Calculated properties

r2SCAN gives orthorhombic SrPb$_3$Ti$_4$O$_{12}$ in #38 (remark: doubtful) a conduction-band effective mass of 0.82 m_0.
HSE06 gives Cs2Ca2H2Cl3F in Cmcm a mass per unit volume of 3.029 g/cm³, a mean NN distance of 2.663 Å, a lattice parameter a of 11.10 Å, a b of 10.43 Å and a cell length c of 8.970 Å.
HSE06 predicts that tetragonal Mg$_2$Hg$_3$S$_5$ in #119 has a cell volume per atom of 24.6 Å3/atom.
MACE-MPA-0 (machine-learned potential) predicts that FeSi-type chromium monosilicide (uniaxially strained by -1.5% along [110]) has a cell volume per atom of 12.4 Å3/atom. As measured, unstrained CrSi (P213) has a volume of 12.33 Å³/atom (diffraction).
PBEsol predicts that orthorhombic Sc$_3$ZnC in #63 has a lowest zone-center optical phonon frequency (negative if imaginary) of 90.72 cm-1.
PBEsol gives monoclinic Ag$_2$CdSiSe$_3$Te in #8 (pressure: 0.5 GPa) a G$_H$ of 14.68 GPa, a Hill Young's modulus E$_H$ of 40.28 GPa, a ν (Hill average) of 0.372, a longitudinal sound speed in the polycrystalline material of 3.542 km s⁻¹ and a polycrystalline shear wave velocity of 1.598 km s⁻¹.
rev-vdW-DF2 gives trigonal WTiS$_2$Se$_2$ in #156 a cell volume per atom of 19.6 Å3/atom.
rev-vdW-DF2 gives monoclinic CoRuBr$_6$ in #12 (remark: doubtful) a cell volume per atom of 25.2 Å3/atom.
r2SCAN gives orthorhombic CaPd$_6$Bi in #38 a density of electronic states g(E) within roughly 0.4 eV on either side of the Fermi level of 0.435 states/eV per atom and a relative energy E$_{rel}$ (reference: P4/mmm ordering) of -5.930 meV/atom.
r2SCAN+D3(BJ)-ATM predicts that C20H14N2 in P-1 has a cell volume per atom of 9.0 Å3/atom. In experiments on C20H14N2 (P-1), the volume is 9.28 Å³/atom (296 K, diffraction).
HISS gives hexagonal VNbCo$_6$ in #187 (with the lattice vectors of VCrCo$_6$) a calculated band gap of 0.00 eV.
LDA predicts that cubic Rb$_3$CrTe$_4$ in #217 ((001) biaxial strain, ε = -1.5%) has a magnetic moment of 0.13 μB per atom.